{"compound": "LiNiPO4", "space_group": "Pnma", "method": "BEEF-vdW", "lattice constant a [Å]": 10.169, "lattice constant b [Å]": 5.943, "lattice constant c [Å]": 4.728, "lab value": "a = 10.02 Å (olivine, orthorhombic Pnma, Pnma setting, on the paper's own axes)"}
{"compound": "M'-type YTaO₄", "method": "optB86b-vdW", "computed least direct gap [eV]": 4.42, "lab value": "YTaO4 (C2/c): optical gap = 5.0 eV (single crystal, absorption edge from Tauc plots of polarized transmittance)"}